Computed values

Compound; Symmetry; System; expt.; Theory; Remark; Result
ordered Al0.5In1.5SbBi; Fmm2; -1% axial strain in the [010] direction; -; DFT-PBEsol; -; density of electronic states g(E) within roughly 0.2 eV on either side of the Fermi level 0.294 states/eV per atom
TiMoAl6; P4/mmm; +1% axial strain in the [001] direction; -; DFT (LDA); -; "Fermi-level density of states 0.380 states/eV per atom; applied uniaxial stress (σ > 0 for tension) 2.524 GPa"
LaAlTe3; I-4m2; -; -; DFT-PBE; -; formation energy from the elements -0.89 eV/atom
ordered Mg0.5Zn0.5S0.75Se0.25; P3m1; +1.6% (0001) biaxial strain; -; DFT-PBEsol; -; ε_⊥ (normal to the (0001) plane) -1.270 %
SnSi3C4; P-43m; -; -; DFT-PBEsol; without LO-TO splitting; highest optical phonon frequency at Γ 782 cm⁻¹
rocksalt ScN; Fm-3m; -; -; DFT (LDA); -; "density of electronic states g(E) within roughly 0.2 eV on either side of the Fermi level 0.031 states/eV per atom; VRH shear modulus G 177.3 GPa; E_VRH 421.1 GPa; c11 466.6 GPa; c12 103.4 GPa; c44 174.6 GPa"
GeAs2S2Te2; Imm2; under 2 GPa pressure; -; DFT-r2SCAN; -; calculated band gap E_g 0.00 eV
cubic BaSnO3; Pm-3m; -; volume = 13.87 Å³/atom (diffraction); DFT-PBEsol; -; average volume per atom 14.1 Å3/atom
HfNbO4; Cmmm; -; -; MACE-MPA-0 (machine-learned potential); -; lowest optical-branch frequency at the BZ center (negative for an imaginary mode) 63.29 cm⁻¹
Sn2ScTaO6; Fm-3m; under 10 GPa pressure; -; DFT-r2SCAN; -; average volume per atom 12.7 Å3/atom
CuGaO2; P3m1; -; CuGaO2 (R-3m): volume = 11.32 Å³/atom (diffraction); PBE+D3(BJ); -; average volume per atom 11.7 Å3/atom
ordered MgSn0.5Ge0.5N2; Pc; -; -; DFT-PBE; doubtful: it includes the strain energy of another functional's geometry; formation energy from the elements -0.41 eV/atom